PBE predicts that Al8 As1 P7 [R3m, rhombohedral] (-1.5% biaxial strain in the (0001) plane) has a volume of 21 Å³/atom.
PBE+D4 predicts that Cd2 Hg2 S1 Se1 Te2 [Pmm2, orthorhombic] (-2.25% biaxial strain in the (010) plane, other dimensions held) has an energy relative to the unstrained cell of 10.64 meV/atom and a mean in-plane stress, positive in tension of -2.556 GPa.
HSE06@PBE predicts that NaGaF4 [Cmcm] has a computed band gap of 8.0 eV.
LDA predicts that Fe1 Ni2 Zn1 [Pmmm, orthorhombic] has a density of states within about 0.2 eV of the Fermi level of 0.719 states/eV per atom, a mean Fermi velocity of 3.496 10⁵ m/s, a spin polarisation near the Fermi level of -53.24 % and a largest spin moment on one atom of 2.693 μB.
HSE06 gives Be3 Se4 Zn1 [P3m1, trigonal] a computed smallest direct gap of 3.937 eV.
SevenNet-0 (machine-learned potential) gives CsTlBr3 [Pm-3m] an energy of formation of -1.2 eV/atom.
PBE predicts that WNiCuAl [P4mm] (on the lattice of TiNiCuAl) has a mean distance to the nearest neighbour of 2.546 Å and a mean distance from the W site to its 14 nearest neighbours of 2.819 Å.
WC predicts that Al1 As1 Fe1 Mn1 [P2_1, monoclinic] (remark: doubtful: it includes the strain energy of another functional's geometry) has an energy of formation of -0.2 eV/atom.
Experimentally, unstrained Nd2NiO4 (low-temperature tetragonal (LTT) Ruddlesden-Popper, P42/ncm) has an ordered moment of 3.2 μB (powder, for Nd, 1.5 K, earlier experiment). PBEsol predicts that Nd2NiO4 [I4/mmm] (-1% biaxial strain in the (110) plane) has a density of states within about 0.2 eV of the Fermi level of 1.843 states/eV per atom, a spin polarisation near the Fermi level of 91.37 %, a largest spin moment on one atom of 2.665 μB, an energy relative to the unstrained cell of 2.856 meV/atom and a mean in-plane stress, positive in tension of -3.342 GPa.
HSE06@PBE gives Al3 Ga1 In4 S12 [R3, rhombohedral] a computed smallest direct gap of 1.961 eV.
Stillinger-Weber (force field) predicts that Cd5 S2 Se2 Te1 [I-4m2, tetragonal] (-4.5% uniaxial strain along [001]) has an energy relative to the unstrained cell of 11.51 meV/atom and a uniaxial stress, positive in tension of -2.893 GPa.
Stillinger-Weber (force field) predicts that S2 Se1 Te2 Zn5 [F222, orthorhombic] has an energy relative to the Imm2 order of 0.992 meV/atom.